Q: What does PET-OMat-S (machine-learned potential) give for Ti3ReAu2 (P4/mmm)?
A: The volume is 17 Å³ per atom.

Q: What does HSE06 give for TiSi3C4 (R3m)?
A: The elastic constant C13 is 84.11 GPa, the elastic constant C33 is 484.6 GPa, the elastic constant C44 is 42.15 GPa and the Poisson's ratio (Hill average) is 0.300.

Task: estimate the PET-MAD-S 1.6 (machine-learned potential) result for Al4NP2As (Pm).
Answer: volume 18 Å³ per atom

Task: estimate the LDA result for SrSn3Se4 (Pm-3m).
Answer: elastic Debye temperature 243.9 K

Q: What does r2SCAN give for AgCuAl2Te4 (I-4) (remark: without LO-TO splitting)?
A: The highest zone-center phonon frequency is 320 cm⁻¹.

Q: What does LDA give for La3CSb (Pm-3m)?
A: The Poisson's ratio (Hill average) is 0.263, the longitudinal speed of sound in a polycrystal is 4.314 km/s, the transverse speed of sound in a polycrystal is 2.448 km/s and the elastic Debye temperature is 271.2 K.

Q: What does PBEsol give for TaCo2Ni (P4/mmm) (in the unit cell of TaRh2Ni) (remark: without LO-TO splitting)?
A: The highest zone-center phonon frequency is 188 cm⁻¹.

Q: What does HSE06 give for VMoC2 (R3m) (remark: without LO-TO splitting)?
A: The highest zone-center phonon frequency is 766 cm⁻¹.

Q: What does rVV10 give for ZrV2S2Se4 (C2)?
A: The calculated band gap is 0.0 eV.

Task: estimate the PBE0 result for wurtzite cadmium(II) oxide.
Answer: calculated band gap 1.8 eV
Experiment gives CdO (rock-salt, Fm-3m) a band gap of 0.8 eV (298 K, indirect).

Q: What does HISS give for SnPtS2Se2 (P-3m1) (+2% (0001) biaxial strain, out-of-plane dimension fixed)?
A: The calculated band gap is 0.9 eV.

Task: estimate the PBEsol result for Sr4Pd4Sb3As (Imm2).
Answer: calculated band gap 0.0 eV

Q: What does vdW-DF3-opt2 give for TaPdSi (P-62m) (in the unit cell of ZrPdSi)?
A: The density of states within about 0.2 eV of the Fermi level is 0.854 states/eV per atom.

Q: What does r2SCAN give for fergusonite LaNbO4 (C2/c)?
A: The static dielectric constant is 24.
In the lab, LaNbO4 (C2/c) shows a static permittivity of 20 (ceramic, at microwave frequency).

Q: What does HSE06 give for Ba2Ru4Ge2AsP (Amm2)?
A: The transverse speed of sound in a polycrystal is 2.746 km/s and the elastic Debye temperature is 329.1 K.

Task: estimate the PBEsol result for TiVGe (P4/nmm).
Answer: volume 15 Å³ per atom

Q: What does M06-2X give for GaAlO3 (R3m)?
A: The calculated band gap is 7.4 eV.
In experiments on GaAlO3 (alloy, R-3c), the band gap is 6.45 eV (film, XPS energy-loss onset).

Task: estimate the SevenNet-l3i5 (machine-learned potential) result for HfNbGaC (P-3m1).
Answer: bulk modulus 157 GPa

Q: What does PBEsol give for InAl2Sn (Fm-3m) (remark: without LO-TO splitting)?
A: The highest zone-center phonon frequency is 159 cm⁻¹.

Task: estimate the PET-OMat-S (machine-learned potential) result for GaWCN (P3m1) (remark: without LO-TO splitting).
Answer: highest zone-center phonon frequency 686 cm⁻¹

Task: estimate the AM05 result for ordered Zr0.75Ti0.25N (Pmm2).
Answer: volume 11 Å³ per atom

Q: What does r2SCAN+D3(BJ) give for copper(III) fluoride (CuF3) (C2/m)?
A: The volume is 12 Å³ per atom.

Q: What does HSE06+D3(BJ) give for MgVPO2F8 (Cm) (remark: without LO-TO splitting)?
A: The highest zone-center phonon frequency is 1382 cm⁻¹.

Task: estimate the PBEsol result for CsCl2 (C2/m).
Answer: lowest optical phonon at the zone centre (negative if imaginary) 20.26 cm⁻¹

Task: estimate the LDA result for Ba3Y2S6 (I4/mmm).
Answer: calculated smallest direct gap 1.504 eV

Task: estimate the PBEsol result for antiperovskite Cr3PtN.
Answer: density of states within about 0.4 eV of the Fermi level 1.246 states/eV per atom and highest zone-centre vibration of the computed cell 682.2 cm⁻¹

Q: What does r2SCAN give for Ti2FeCoAl8 (I4/mmm)?
A: The lowest optical phonon at the zone centre (negative if imaginary) is 129.7 cm⁻¹.

Task: estimate the HSE06 result for h-boron nitride (uniaxial [1-100] strain of +1.5%).
Answer: calculated band gap 5.4 eV
As measured, unstrained BN (hexagonal, P63/mmc) has a band gap of 5.96 eV (indirect).

Q: What does PBEsol on HSE06 bands + spin-orbit coupling give for LiBeSb (F-43m)?
A: The electron mobility at 300 K (mean over directions) is 290.9 cm²/(V s) and the hole mobility at 300 K (mean over directions) is 518.5 cm²/(V s).

Q: What does GLLB-SC give for CdHg2ZnS4 (Cm)?
A: The calculated band gap is 1.2 eV.

Q: What does LAK give for L12 Pd3Au?
A: The density of states within about 0.2 eV of the Fermi level is 1.216 states/eV per atom.

Task: estimate the PBEsol0 result for GeSe2O6 (P21/c) (+1% (100) biaxial strain, out-of-plane dimension fixed).
Answer: calculated smallest direct gap 6.438 eV
In the lab, unstrained GeSe2O6 (P21/c) shows a band gap of 5.27 eV (powder, optical diffuse reflectance).